DFT results

## TiSiC2 (P3m1), cell parameters taken from ZrSiC2
rSCAN results
theoretical band gap: 1.1 eV

## CdBrI, sheet, +1.6% biaxial strain in its plane
DFT (PBE) results
theoretical band gap: 2.6 eV

## TiSSe, two-dimensional structure, under an in-plane biaxial strain of +1.2%
DFT (PBEsol) results
theoretical band gap: 0.0 eV

## AlIn3P2As2 (Pmm2), (001)-plane biaxial strain: +3%
HSE06@PBE results
theoretical band gap: 0.9 eV

## Ni2PdZrSi4 (Pm), biaxially strained by +4.5% in the (001) plane, cell otherwise fixed
DFT (PBEsol) results
theoretical band gap: 0.0 eV

## VTiTa2B4 (P2/m), cell parameters taken from Ta2TiVC4
DFT (PBEsol) results
theoretical band gap: 0.0 eV

## SnTiS4 (P3m1), (0001)-plane biaxial strain: +2%
GW (G0W0 from PBE) results
theoretical band gap: 1.3 eV

## cubic Ag2O (Pn-3m)
PBEsol+U results
theoretical band gap: 0.0 eV
experiment: band gap = 1.2 eV (approximate value)

## A15 Mo3Ge (Pm-3n), cell parameters taken from Mo3Si
DFT-LDA results
theoretical band gap: 0.0 eV
experiment: unstrained Mo3Ge (Pm-3n): band gap = 0 eV (a metal, no gap)

## PbBaF4 (R-3m)
GW (G0W0 from PBEsol) results
theoretical band gap: 7.0 eV

## In4TeSeS2 (P3m1)
r2SCAN+D3(BJ) results
theoretical band gap: 0.6 eV

## ZnCd2MgS4 (Pm), (001)-plane biaxial strain: +1.2%
HSE06@PBE results
theoretical band gap: 2.7 eV

## GaBO2S (Ima2)
PBE+D3(BJ) results
theoretical band gap: 1.6 eV

## WMo3SeTe7, sheet, +1.5% biaxial strain in its plane
DFT (PBEsol) results
theoretical band gap: 0.0 eV

## Ru5Rh (C2/m)
r2SCAN meta-GGA results
theoretical band gap: 0.0 eV

## CaF2 (Pmc21), +1.12% shear strain between [100] and [010]
PW91 results
theoretical band gap: 6.3 eV
experiment: unstrained CaF2 (Fm-3m): band gap = 12.5 eV

## VC (Fm-3m), cell parameters taken from TaC
optB86b-vdW results
theoretical band gap: 0.0 eV
experiment: unstrained VC (NaCl type, Fm-3m): band gap = 0 eV (a metal, no gap)

## GeSiO4 (C2)
HSE06@PBE results
theoretical band gap: 6.2 eV

## Cd3S2Se (P3m1), uniaxial [0001] strain of +1%
HSE06@PBE results
theoretical band gap: 1.4 eV

## Pb3RbCs2I9 (P-3m1)
HSE06@PBE results
theoretical band gap: 1.9 eV

## WTiSe3Te, sheet, -0.75% biaxial strain in its plane
revPBE results
theoretical band gap: 0.0 eV

## AgNS2 (Imm2), at 8 GPa
PBE+D3(BJ) results
theoretical band gap: 0.0 eV

## InGaSSe (P-6m2), -2% biaxial strain in the (0001) plane
HSE06@PBE results
theoretical band gap: 1.7 eV

## Zr2PbSrO6 (Pmm2), cell parameters taken from CaPbZr2O6
TPSS results
theoretical band gap: 3.6 eV